Formula & Space group & Method & Remark & Result & experimental value \\
\hline
RbFeCl₃ & P6₃/mmc & DFT-r2SCAN & - & volume 25.8 Å³/atom & - \\
Be₂VF₇ & Imma & r²SCAN+U & - & density 1.44 g/cm³; energy above competing phases 43 meV/atom & - \\
KHCO3 & P-1 & a fit to the RPA's screening (on r²SCAN's bands) & - & inverse range of the screening 1.44 Å⁻¹ & - \\
Mg(IO3)2 & P21 & DFT-r2SCAN & - & density 4.62 g/cm³; energy above competing phases -116 meV/atom; cohesive energy 3.34 eV/atom & - \\
Li₂MnF₆ & P4₂/mnm & DFT-PBE & - & net moment 0.33 μB/atom & - \\
ScHfAsTe & R3m & DFT-r2SCAN & - & states at Fermi level 0.07 per eV per atom & - \\
Ti₂Pt₂BeSi & P2₁/m & r²SCAN+rVV10 & the magnetic order is undecided & net moment 0.00 μB/atom & - \\
RbSn₂Br₅ & I4/mcm & DFT-HSE06 & - & theoretical least direct gap 3.25 eV & optical gap 3.2 eV (powder, optical spectroscopy) \\
KAlS₂ & I4̄ & r²SCAN+rVV10 & - & net moment 0.00 μB/atom & - \\
LiTh₂N₃ & R3̄m & DFT-r2SCAN & - & density 8.41 g/cm³; energy above competing phases 90 meV/atom; cohesive energy 6.13 eV/atom & - \\
Li₂ZnB₂O₅ & P1 & DFT-HSE06 & - & theoretical least direct gap 6.22 eV; density 2.95 g/cm³ & - \\
Ca2IrAlP2 & Ibam & vdW-DF3-opt2 & - & density 5.50 g/cm³; energy above competing phases 320 meV/atom; states at Fermi level 0.33 per eV per atom & - \\
CuPa₂O₆ & P2₁/c & DFT-r2SCAN & - & energy of formation -3.12 eV/atom & - \\
Fr₂AgAsBr₆ & P4mm & r²SCAN+rVV10 & - & volume 33.1 Å³/atom & - \\
TiMn₂Pt₃Sb₃ & Cc & DFT-r2SCAN & - & energy of formation -0.72 eV/atom & - \\
Na2SbAsSe4 & P1 & DFT-HSE06 & - & theoretical band gap 1.63 eV & - \\
Li₂IrSi₃ & P6₃/mmc & DFT-r2SCAN & - & bulk modulus 123 GPa & - \\
WMn₂B₂ & Pmc2₁ & DFT-r2SCAN & - & theoretical band gap 0.00 eV & - \\
RbNbOCl₄ & P4 & DFT-r2SCAN & - & bulk modulus 17 GPa & - \\
AgNiF₃ & R3̄c & DFT-r2SCAN & - & net moment 0.00 μB/atom & - \\
rhombohedral FeF3 & R-3c & r²SCAN+rVV10 & - & theoretical band gap 2.89 eV & - \\
KBrF₂ & P4/mmm & DFT-r2SCAN & - & theoretical band gap 2.00 eV & - \\
Cs₃AuPbGe₃ & P2₁/m & r²SCAN+rVV10 & - & net moment 0.00 μB/atom & - \\
BaCoO₂ & P3₁21 & r²SCAN+U+rVV10 fit to orders & - & magnon bandwidth by the fit to orders 50 meV; Curie-Weiss temperature by the fit to orders -313 K; magnon speed by the fit to orders 16.7 km/s & - \\